Within HSE06, niobium pentaiodide (P1̄, No. 2) is found to have a unit cell dimension a of 7.533 Å, a lattice parameter b of 8.302 Å, a lattice parameter c of 10.851 Å, an angle between the b and c axes of 110.94 degrees, a beta of 91.52 degrees and a unit cell angle ∠(a, b) of 115.14 degrees. Experiment gives NbI5 (P-1) a = 7.591, b = 10.322, c = 6.977 Å (X-ray diffraction, on the paper's own axes).
CsCl-type nickel monoaluminide was studied in r2SCANh, where its unit cell dimension a equals 2.855 Å. Measurements on it find a = 2.91 Å (β, ordered bcc).
the lutetium silicide Lu₅Si₃ (P6₃/mcm, No. 193) was studied in rev-vdW-DF2, where its unit cell dimension a equals 8.174 Å and its lattice parameter c equals 6.100 Å. As measured, it has a = 8.21 Å.
Within vdW-DF-cx, 1T-iron(II) iodide is found to have a unit cell dimension a of 3.925 Å and a lattice parameter c of 6.602 Å. As measured, it has a = 4.04, c = 6.75 Å (CdI2 type).
the zinc molybdenum oxide Zn₂Mo₃O₈ (P6₃mc, No. 186) was studied in BEEF-vdW, where its unit cell dimension a equals 5.833 Å and its lattice parameter c equals 10.102 Å. As measured, it has a = 5.776 Å (synchrotron powder diffraction).
Within vdW-DF3-opt2, zirconium disilicide (Cmcm, No. 63) is found to have a unit cell dimension a of 3.693 Å, a lattice parameter b of 14.754 Å and a lattice parameter c of 3.670 Å. When it is measured, a = 3.706, b = 14.735, c = 3.672 Å (diffraction, on the paper's own axes).
Within r2SCAN-L, Sm₄GaSbS₉ (Aea2, No. 41) is found to have a unit cell dimension a of 13.690 Å, a lattice parameter b of 14.075 Å and a lattice parameter c of 14.314 Å. When Sm4GaSbS9 (Aea2) is measured, a = 13.64, b = 13.983, c = 14.166 Å (293 K, diffraction, on the paper's own axes).
Rh (Fm-3m) was studied in AM05, where its unit cell dimension a equals 3.773 Å. Measurements on it find a = 3.803 Å (fcc, 298 K).
Within HSE06+D3, AgBiP₂S₆ (P1̄, No. 2) is found to have a unit cell dimension a of 6.326 Å, a lattice parameter b of 7.020 Å, a lattice parameter c of 9.364 Å, an angle between the b and c axes of 91.52 degrees, a beta of 91.71 degrees and a unit cell angle ∠(a, b) of 94.33 degrees. When it is measured, a = 6.383, b = 7.144, c = 9.537 Å (single crystal, 298 K, single-crystal X-ray diffraction, on the paper's own axes).
the Ti-Fe compound TiFe (Pm3̄m, No. 221) was studied in revPBE, where its unit cell dimension a equals 2.971 Å. In experiments on TiFe (Pm-3m), a = 2.977 Å (CsCl structure, 298 K).
Within LAK, double perovskite cesium sodium bismuth chloride is found to have a unit cell dimension a of 10.827 Å. In experiments on it, a = 10.839 Å (cubic double perovskite, single crystal, 300 K, X-ray diffraction).
L12 Mn₃Ir (Pm3̄m, No. 221) was studied in r2SCANh, where its unit cell dimension a equals 3.876 Å. In the lab, it shows a = 3.794 Å (γ', ordered Cu3Au type).
zinc-blende copper(I) chloride (F4̄3m, No. 216) was studied in RPBE, where its unit cell dimension a equals 5.542 Å. In experiments on CuCl (F-43m), a = 5.417 Å (zincblende).
lanthanum oxysulfate (C2/c, No. 15) was studied in B3LYP, where its unit cell dimension a equals 14.537 Å, its lattice parameter b equals 4.335 Å, its lattice parameter c equals 8.482 Å and its beta equals 107.16 degrees. Measurements on it find a = 14.362, b = 4.288, c = 8.391 Å (single crystal, single-crystal diffraction, on the paper's own axes).
Within r2SCAN, SrGa2O4 (P21/c) is found to have a unit cell dimension a of 8.387 Å, a lattice parameter b of 8.990 Å, a lattice parameter c of 10.687 Å and a beta of 93.98 degrees.
the barium tantalum selenide Ba₃Ta₂Se₉ (P2₁/c, No. 14) was studied in RPBE (remark: it relaxed far from the starting structure), where its unit cell dimension a equals 7.760 Å, its lattice parameter b equals 13.135 Å, its lattice parameter c equals 18.361 Å and its beta equals 90.87 degrees. When it is measured, a = 7.358, b = 12.374, c = 17.593 Å (monoclinic Ba3TM2Se9 type, 273 K, single-crystal XRD, on the paper's own axes).
Within PBEsol, the Sc-Ni compound ScNi₂ (Fd3̄m, No. 227) is found to have a unit cell dimension a of 6.814 Å. In experiments on it, a = 6.926 Å (diffraction).
the Ta-Pt compound TaPt₃ (P2₁/m, No. 11) was studied in r2SCAN+D3, where its unit cell dimension a equals 4.871 Å, its lattice parameter b equals 5.540 Å, its lattice parameter c equals 9.284 Å and its beta equals 100.60 degrees.
Within rVV10, the Pr-Pt compound PrPt (Pnma, No. 62) is found to have a unit cell dimension a of 7.479 Å, a lattice parameter b of 4.685 Å and a lattice parameter c of 5.832 Å.
CsCl-type LuPd (Pm-3m) was studied in B3LYP, where its unit cell dimension a equals 3.480 Å. Experimentally, it has a = 3.415 Å (diffraction).
Within BLYP, hexaindium heptasulfide (P2₁/m, No. 11) is found to have a unit cell dimension a of 9.502 Å, a lattice parameter b of 4.039 Å, a lattice parameter c of 18.293 Å and a beta of 102.70 degrees. As measured, it has a = 9.088 Å (on the paper's own axes).
Within HSE06+D3, YAH (yttrium orthoaluminate) is found to have a unit cell dimension a of 3.424 Å and a lattice parameter c of 11.276 Å. When YAlO3 (P63/mmc) is measured, a = 3.68, c = 10.52 Å (diffraction).
Within LDA, tetragonal BiOBr (P4/nmm) is found to have a unit cell dimension a of 3.883 Å and a lattice parameter c of 7.886 Å. Experiment gives it a = 3.923, c = 8.105 Å (tetragonal).
Within PBE+D3, calcium hexaboride (Pm3̄m, No. 221) is found to have a unit cell dimension a of 4.115 Å. As measured, it has a = 4.153 Å (CaB6 type).
Within PBEsol, the lanthanum zirconium sulfide La₂ZrS₅ (Pnma, No. 62) is found to have a unit cell dimension a of 11.290 Å and a lattice parameter b of 8.190 Å. In the lab, it shows a = 11.478, b = 8.201, c = 7.38 Å (100 K, diffraction, on the paper's own axes).
Within PBE+D3, BaCuTeF (P4/nmm, No. 129) is found to have a unit cell dimension a of 4.384 Å and a lattice parameter c of 9.323 Å. In experiments on BaCuTeF (P4/nmm), a = 4.43, c = 9.371 Å (cell quoted from ICSD entry 245624).
Within PBE0, gamma-nickel orthosilicate is found to have a unit cell dimension a of 8.043 Å. As measured, it has a = 8.044 Å (spinel, single crystal, single-crystal X-ray diffraction).
Within PBEsol, Ba₅(BO₃)₃F (Pnma, No. 62) is found to have a unit cell dimension a of 7.602 Å, a lattice parameter b of 14.700 Å and a lattice parameter c of 10.224 Å. As measured, it has a = 7.608, b = 14.83, c = 10.287 Å (orthorhombic, Sr5(BO3)3F type, Pnma setting, X-ray diffraction, on the paper's own axes).
Within AM05, RbPSe₆ (Pca2₁, No. 29) is found to have a unit cell dimension a of 12.270 Å, a lattice parameter b of 7.012 Å and a lattice parameter c of 11.479 Å. Experiment gives RbPSe6 (Pca21) a = 11.776, b = 6.858, c = 11.46 Å (293 K, diffraction, on the paper's own axes).
marcasite-type iron diselenide was studied in LAK, where its unit cell dimension a equals 5.206 Å, its lattice parameter b equals 6.289 Å and its lattice parameter c equals 3.940 Å. Experiment gives it a = 4.801, b = 5.787, c = 3.586 Å (single crystal, on the paper's own axes).
orthorhombic strontium plumbate was studied in vdW-DF-cx, where its unit cell dimension a equals 6.042 Å, its lattice parameter b equals 8.362 Å and its lattice parameter c equals 5.879 Å. Experimentally, SrPbO3 (Pnma) has a = 5.954 Å (powder, diffraction, on the paper's own axes).
CuAu-I-type platinum manganese was studied in r2SCAN, where its unit cell dimension a equals 2.834 Å and its lattice parameter c equals 3.659 Å. In experiments on it, a = 2.827, c = 3.669 Å (diffraction).